According to DFT (r2SCAN), hexagonal CuSn in P6$_{3}$/mmc (on the lattice of AlCu) has a density of states within about 0.2 eV of the Fermi level of 0.415 states/eV per atom, a mean Fermi velocity of 9.410 10⁵ m/s, a Drude plasma energy (mean over directions) of 10.62 eV, a Drude plasma energy (in the basal plane) of 11.70 eV, a Drude plasma energy (along c) of 8.008 eV and a resistivity times mean free path, ρλ (mean over directions) of 5.798 10⁻¹⁶ Ω m². At the DFT-PBEsol level, half-Heusler PdScSb shows a volume of 20.8 Å³ per atom. According to DFT-PBE, trigonal ordered Ga$_{0.5}$Al$_{0.5}$N in P3m1 (on the lattice of InAlN2) has a mean electron mass of 0.16 electron masses. At the PET-OMAD-S (machine-learned potential) level, Ba2CuO2I in R-3m (remark: without LO-TO splitting) shows a top optical phonon of 638 cm⁻¹. At the mBJ level, half-Heusler NiScSb (+2.4% uniaxial strain along [001], other dimensions held) shows a calculated band gap of 0.22 eV. In experiments on unstrained NiScSb (F-43m), the band gap is 0.38 eV (Arrhenius fit of resistivity). According to hybrid DFT (HSE06), trigonal carborundum (SiC) in P3m1 has a calculated smallest direct gap of 3.923 eV. Measurements on SiC (3C, F-43m) find a smallest direct gap of 6.0 eV (298 K). According to DFT (LDA), BeTe in F-43m (at 6 GPa) has a volume of 19.8 Å³ per atom. According to DFT-PBEsol, rhombohedral ordered AlAs$_{0.5}$P$_{0.5}$ in R$\bar{3}$m has a bulk modulus of 98 GPa.